triclinic CdHgC4N4S4 (P1, #1), neutral interstitial C (C_i), supercell size: 28 atoms; HSE (remark: doubtful); calculated widest gap near the Fermi level: 1.775 eV; vs expt.: undoped CdHgC4N4S4 (I-4): band gap 3.27 eV
YCo3O6 (C2/m), Ir substituting for Co (site 1 of 2), 1 in 9; HSEsol; calculated widest gap near the Fermi level: 2.852 eV; calculated gap between filled and empty levels: 2.852 eV
rhombohedral Cd3InAlO6 (R3m, #160); PBE0-1/3; calculated widest gap near the Fermi level: 2.921 eV; calculated gap between filled and empty levels: 2.921 eV
Cd3Zn3S4Te2 (P3m1), Hg substituting for Zn (site 3 of 3), 1 in 12; RS-DDH; calculated widest gap near the Fermi level: 1.165 eV; calculated gap between filled and empty levels: 1.165 eV
SrV3O7 (Pmmn), Mn substituting for V (10-fold site), 1 in 12; DD-r2SCANH; calculated widest gap near the Fermi level: 3.834 eV; calculated gap between filled and empty levels: 3.834 eV; net spin moment of the cell: 14 μB; largest spin moment on one atom: 2.735 μB
TiSi3O8 (P3); HSE; calculated widest gap near the Fermi level: 6.127 eV; calculated gap between filled and empty levels: 6.127 eV
monoclinic Y3Sc2In3N8 (Cm, #8), neutral vacancy on the N sublattice (VN) (site 8 of 8), supercell size: 32 atoms; optB88-vdW; calculated widest gap near the Fermi level: 0.475 eV; calculated gap between filled and empty levels: 0.000 eV
monoclinic SnGe3S2Se2 (Cm, #8), neutral interstitial Li atom (Li_i), supercell size: 32 atoms; HSE; calculated widest gap near the Fermi level: 1.260 eV; calculated gap between filled and empty levels: 0.000 eV